Computed values

Calculations on AlI3O9 [P63] with PBEsol yield a static dielectric constant of 9.7.
With PBE, we obtain for LiPF6 [R-3] (+3% biaxial strain in the (0001) plane) a static dielectric constant of 7.2.
With PBE, we obtain for tetragonal ordered PbZr₀.₅Ti₀.₅O₃ [P4mm, no. 99] a static dielectric constant of 78.7. In the lab, PbZr0.5Ti0.5O3 (tetragonal perovskite, mainly c-axis oriented, slight rhombohedral content, P4mm) shows a static permittivity of 250 (film, along c, 300 K, LCR meter).
Calculations on BaZnF4 [Cmc21] (-0.5% uniaxial strain along [100]) with PBEsol yield a static dielectric constant of 13.3.
Calculations on wurtzite AlN [P63mc] (+1.5% biaxial strain in the (0001) plane) with r2SCAN yield a static dielectric constant of 8.4. Experiment gives unstrained AlN (P63mc) a static permittivity of 8.8 (298 K).
Calculations on trigonal TiSiC₂ [P3m1, no. 156] (+1% biaxial strain in the (0001) plane) with LDA (remark: doubtful) yield a static dielectric constant of 19.6.
With PBE+D3(BJ), we obtain for rhombohedral ZnSiN₂ [R3m, no. 160] (remark: doubtful) a static dielectric constant of 10.8.
With PBEsol, we obtain for cubic Cs₂SeBr₆ [Fm3̄m, no. 225] (+1% biaxial strain in the (001) plane, other dimensions held) a static dielectric constant of 8.3.
With PBEsol, we obtain for trigonal InBN₂ [P3m1, no. 156] (remark: doubtful) a static dielectric constant of 24.4.
With PBEsol, we obtain for tetragonal ordered TiPtGe₀.₅Si₀.₅ [P4̄m2, no. 115] (+1.5% biaxial strain in the (001) plane) (remark: doubtful) a static dielectric constant of 24.0.
Calculations on ScInN2 [R-3m] with r2SCAN yield a static dielectric constant of 40.2.
With PBEsol, we obtain for 2H-SiC [P63mc] a static dielectric constant of 10.6. In the lab, SiC (hexagonal, P63mc) shows a static permittivity of 10 (300 K).